Calculated properties

Q: What does r2SCAN give for cobalt boride (Co$_{6}$B) (#194)?
A: The maximum on-site magnetic moment is 1.94 Bohr magnetons, the saturation magnetic polarisation J$_{s}$ is 1.52 T, the abs(P(E$_{F}$)) is 18 % and the energy gain of the FM state over the most stable alternative spin configuration is 15 meV per magnetic atom.

Q: What does r²SCAN+rVV10 give for Fe3Ge (I4/mmm)?
A: The maximum on-site magnetic moment is 2.68 Bohr magnetons, the saturation magnetic polarisation J$_{s}$ is 1.83 T, the abs(P(E$_{F}$)) is 41 % and the energy gain of the FM state over the most stable alternative spin configuration is 123 meV per magnetic atom.
Measurements on Fe3Ge (Pm-3m) find an ordered moment of 2.2 μB (for Fe, by magnetisation measurements). Measurements on Fe3Ge (hexagonal D0_19 (ε), P63/mmc) find a saturation moment per atom of 1.65 μB (0 K).

Task: estimate the r²SCAN+U result for Cu3WO5 (C2/m).
Answer: maximum on-site magnetic moment 0.52 Bohr magnetons, saturation magnetic polarisation J$_{s}$ 0.00 T and energy gain of the FM state over the most stable alternative spin configuration -33 meV per magnetic atom

Task: estimate the r²SCAN+U result for silver copper oxide (Ag$_{2}$CuO$_{2}$) (#71).
Answer: maximum on-site magnetic moment 0.59 Bohr magnetons, saturation magnetic polarisation J$_{s}$ 0.00 T, abs(P(E$_{F}$)) 0.00 % and energy gain of the FM state over the most stable alternative spin configuration -11 meV per magnetic atom

Task: estimate the r2SCAN result for Ti2NbAl2 (Pmn21).
Answer: maximum on-site magnetic moment 0.43 Bohr magnetons, saturation magnetic polarisation J$_{s}$ 0.00 T, abs(P(E$_{F}$)) 0.00 % and energy gain of the FM state over the most stable alternative spin configuration -5 meV per magnetic atom

Task: estimate the r2SCAN result for Mn3Be (Pm-3n).
Answer: maximum on-site magnetic moment 2.97 Bohr magnetons, saturation magnetic polarisation J$_{s}$ 0.00 T, abs(P(E$_{F}$)) 0.00 % and energy gain of the FM state over the most stable alternative spin configuration -184 meV per magnetic atom

Task: estimate the r2SCAN result for sodium molybdenum rhenium oxide (NaMoRe$_{2}$O$_{6}$) (#2).
Answer: maximum on-site magnetic moment 0.89 Bohr magnetons, saturation magnetic polarisation J$_{s}$ 0.00 T and energy gain of the FM state over the most stable alternative spin configuration -14 meV per magnetic atom

Task: estimate the r2SCAN result for the Hf-Nb-Fe compound HfNb$_{3}$Fe$_{8}$ (#156).
Answer: maximum on-site magnetic moment 2.65 Bohr magnetons, saturation magnetic polarisation J$_{s}$ 1.17 T, abs(P(E$_{F}$)) 39 % and energy gain of the FM state over the most stable alternative spin configuration 13 meV per magnetic atom

Q: What does HSE06 give for MnAcNdLaPO$_{3}$Te (#129) (remark: 4f moments left out)?
A: The maximum on-site magnetic moment is 4.11 Bohr magnetons.

Task: estimate the PBEsol result for lithium manganese carbide (LiMnC) (#129) (remark: the magnetic order is undecided).
Answer: maximum on-site magnetic moment 0.73 Bohr magnetons, saturation magnetic polarisation J$_{s}$ 0.30 T, abs(P(E$_{F}$)) 29 % and energy gain of the FM state over the most stable alternative spin configuration 0.0 meV per magnetic atom

Task: estimate the r2SCAN result for ReK$_{2}$Cl$_{2}$F$_{4}$ (#36).
Answer: maximum on-site magnetic moment 1.43 Bohr magnetons, saturation magnetic polarisation J$_{s}$ 0.00 T and energy gain of the FM state over the most stable alternative spin configuration -1 meV per magnetic atom

Task: estimate the r2SCAN result for the Pt-Fe-Ga compound Pt$_{2}$FeGa (#139).
Answer: maximum on-site magnetic moment 3.23 Bohr magnetons, saturation magnetic polarisation J$_{s}$ 0.71 T, abs(P(E$_{F}$)) 35 % and energy gain of the FM state over the most stable alternative spin configuration 33 meV per magnetic atom